DFT results

Compound	Symmetry	Case	Method	Remark	Result	measured
BaNiO3	P63mc, hexagonal	Se-for-Ni substitution, substitution level 1/6	PBEsol	-	lattice parameter a 5.602 Å; c-axis lattice parameter 4.884 Å; doped-site bond distance d_avg, averaged over the 6 nearest neighbours 1.820 Å; relative change in volume per atom 2.485 %	-
SnPtSe4	P-3m1	neutral Se vacancy (site 1 of 4), 48-atom cell	r2SCAN+D3(BJ)	-	average nearest-neighbor outward relaxation at the defect site 0.055 Å; max. displacement of host atoms 0.107 Å	-
Mg6PtIn2	P31m	Co substituting for Pt, 1 in 6	HSE06	-	substitution energy 3.36 eV	-
SrOs2O6	P-31m, trigonal	(10-11) facet, 3.4 Å thin film	vdW-DF3-opt2	-	theoretical Eg^dir 0.207 eV	-
Ir3Si7	Im-3m, cubic	neutral Si monovacancy (next to 3 Ir and 1 Si), 40-atom cell, Ir-rich growth conditions	HSE06	doubtful: it includes the strain energy of another functional's geometry	formation energy E_f 1.77 eV	-
ZrSnO4	C2/c, monoclinic	(001) facet, 7.6 Å thin film	LDA	-	conduction band minimum below the vacuum level 4.50 eV	-
ordered SnS0.5Se0.5	R3m, rhombohedral	neutral Sn monovacancy (next to 3 Se), 28-atom supercell, referenced to the pure elements	HSE06	doubtful: it includes the strain energy of another functional's geometry	formation energy E_f 0.97 eV	-
Mo7Ag	P4/mmm, tetragonal	-	r2SCAN+SOC	-	N(E) within ~0.4 eV of EF 0.783 states/eV per atom	-
Ca2LaAg2Ge2	-	(11-20) film, about 11 Å thick (on the ordered crystal's own axes)	vdW-DF-cx	-	vacuum work function 2.85 eV	-
MgAuSb	F-43m, cubic	-	r2SCAN	-	N(E) within ~0.2 eV of EF 0.139 states/eV per atom	-
Ni6AgBi	P4/mmm, tetragonal	-	r2SCAN	-	elastic tensor component C13 134.5 GPa; elastic tensor component C33 214.7 GPa; elastic tensor component C44 84.01 GPa; highest spin magnetic moment among all atomic sites 0.444 Bohr magnetons; νH 0.334; speed of sound (longitudinal, polycrystalline) 4.730 km s⁻¹	-
CaCu3	R-3m, rhombohedral	(11-20) facet, 8.2 Å thin film	PBEsol	doubtful	N(E) within ~0.2 eV of EF 0.471 states/eV per atom	-
Ta10Nb3	P-1, triclinic	-	r2SCAN-L	-	N(E) within ~0.4 eV of EF 1.352 states/eV per atom	-
Cu2ZnO4	R3m, rhombohedral	Au-for-Zn substitution (6-fold site), substitution level 1/4	PBEsol	-	N(E) within ~0.4 eV of EF 0.859 states/eV per atom	-
Sr3AsBi	Pmmn	(100) surface, 7.2 Å film	PBEsol	doubtful: the gap is so narrow that the bands may be crossed or inverted	theoretical band gap Eg 0.04 eV	-
Ba3TaSn2O9	P2/m	-	HSE06	doubtful: the average over energy may be far from the value at the Fermi level itself, and can even change the other way	N(E) within ~0.4 eV of EF 0.067 states/eV per atom	-
wolframite-type InVO4	P2/c, monoclinic	Sc-for-vanadium substitution, substitution level 1/4	r2SCAN	-	substitution energy 1.67 eV	-
Ba2Pt6BSb	R-3m, rhombohedral	neutral Pt monovacancy, 30-atom supercell, referenced to the pure elements	HSE06	doubtful: it includes the strain energy of another functional's geometry	formation energy E_f 0.87 eV	-
ZrPt2Si2	P4/nmm, tetragonal	(100) facet, 7.8 Å thin film	HSE06	-	vacuum work function 4.49 eV	-
Zr5P2S4	R-3m, rhombohedral	-	rVV10	-	N(E) within ~0.4 eV of EF 0.391 states/eV per atom	-
KB2TaO6	Pmn21, orthorhombic	neutral O monovacancy (site 3 of 4), 40-atom host supercell	HSE06	-	theoretical largest Eg near the Fermi energy 3.336 eV; theoretical energy gap between occupied and unoccupied states 3.336 eV	-
HfNbSe3Te	Pm, monoclinic	-	PBEsol	doubtful: it includes the strain energy of another functional's geometry	E_form -0.93 eV atom⁻¹	-
Sc4As2PS	Imma, orthorhombic	-	r2SCAN	-	theoretical band gap Eg 0.00 eV	-
SiGe	Pnnm	-	PBEsol	-	V/N 21.4 Å³/atom	-
CoAgCu3	R3m, rhombohedral	neutral Cu monovacancy (next to 3 Ag and 9 Cu), 35-atom host supercell	PBEsol	-	average nearest-neighbor outward relaxation at the defect site -0.019 Å; max. displacement of host atoms 0.077 Å	-
kesterite Cu2ZnGeS4	I-4	Ir substituting for Ge, 1 in 4	PBEsol	doubtful	total magnetic moment per cell 0.987 Bohr magnetons; highest spin magnetic moment among all atomic sites 0.356 Bohr magnetons	-
Ni2B	I4/mcm, tetragonal	Rh-for-Ni substitution, substitution level 1/16	PBEsol	-	N(E) within ~0.4 eV of EF 0.669 states/eV per atom	-
Ca3YZr2N6	C2/m, monoclinic	(010) facet, 10.0 Å thin film	r2SCAN	-	N(E) within ~0.2 eV of EF 0.621 states/eV per atom	-
FeCo2Pt3Ni2	P4mm, tetragonal	-	r2SCAN	-	N(E) within ~0.4 eV of EF 0.811 states/eV per atom; spin polarisation in the vicinity of the Fermi level -62.48 %; highest spin magnetic moment among all atomic sites 3.062 Bohr magnetons	-
RbAgC2	P4/mmm, tetragonal	As-for-C substitution, substitution level 1/16	mBEEF	-	total magnetic moment per cell 1 Bohr magnetons; highest spin magnetic moment among all atomic sites 0.321 Bohr magnetons	-
Ca3InNSb2	Immm, orthorhombic	-	r2SCAN	-	lattice parameter a 4.615 Å; cell parameter along the b axis 4.727 Å; c-axis lattice parameter 15.93 Å	-
Ca4TiN4	P-1, triclinic	-	r2SCAN	-	lattice parameter a 5.972 Å; cell parameter along the b axis 6.008 Å; c-axis lattice parameter 8.957 Å	a = 5.976, b = 6.013, c = 8.988 Å (crystal structure determination, on the paper's own axes)